DFT results

Crystal; Symmetry; System; Method; Remark; Volume [Å³ per atom]; measured
CaFH2Rb; P4/mmm, no. 123; +0.8% uniaxial strain along [100]; N12; -; 17.8; -
In4NP3; P3m1, no. 156; -; vdW-DF3-opt2; -; 23.3; -
Cu2NbZr; P4mm, no. 99; -; MS-B86bl; -; 16.1; -
black P; -; -1.5% uniaxial strain along [100]; LDA; -; 17.7; unstrained P (Cmce): volume = 19.03 Å³/atom (293 K, diffraction)
Au3MgTi2; P4/mmm, no. 123; -; SOGGA; -; 16.5; -
ordered Cd0.5Zn0.5S; P63mc, no. 186; -; WC; -; 21.9; -
AuNb4; Fmmm, no. 69; -; MS-PBEl; -; 17.6; -
ZrSe; P4/nmm; -; vdW-DF3-opt1; -; 19.8; -
GeHf2; I4/mcm, no. 140; -0.5% uniaxial strain along [110]; HSE06; -; 19.3; -
Au2MgSe4Si; I-42m, no. 121; -; SCAN; -; 24.2; -
O8PbSi2Sn; C2/m, no. 12; -; LDA; -; 10.1; -
Al4As3GaP2; I-4m2, no. 119; +0.75% uniaxial strain along [110]; LAK; -; 22.5; -
AlZn7; P-6m2, no. 187; -; r²SCAN; -; 15.0; -
AsAuSr2; Fm-3m, no. 225; -; PBEsol+D3(BJ); -; 25.2; -
Ag2Cl6InK; R-3, no. 148; -; PET-OMAD-S+D3(BJ) (machine-learned potential); -; 26.1; -
BMo; I41/amd, no. 141; +0.8% biaxial strain in the (100) plane; r²SCAN+rVV10+SOC; -; 10.4; unstrained BMo (I41/amd): volume = 10.23 Å³/atom (diffraction)
Mn2MoO6; P-31m, no. 162; -; GGA-PBEsol; doubtful; 9.4; -
BrCl3CsOV; P1, no. 1; -2% biaxial strain in the (100) plane; r²SCAN; -; 28.6; -
Fe2MnRh; I4/mmm, no. 139; -; MACE-MPA-0 (machine-learned potential); -; 12.6; -
BaGa4O8Sr; P-31m, no. 162; -; rMS-RPBEl; -; 15.1; -
GeSi3; P-6m2; -2% biaxial strain in the (0001) plane; GFN1-xTB (tight binding); -; 21.9; -
GeLa2Ni2Si; P-6m2, no. 187; -; PET-OMat-S (machine-learned potential); -; 20.9; -
BiIn2LaO6; Imm2, no. 44; -; r²SCAN; -; 14.0; -
Sr4Au4As3P; Imm2; -1.5% biaxial strain in the (001) plane; HSE06; -; 25.7; -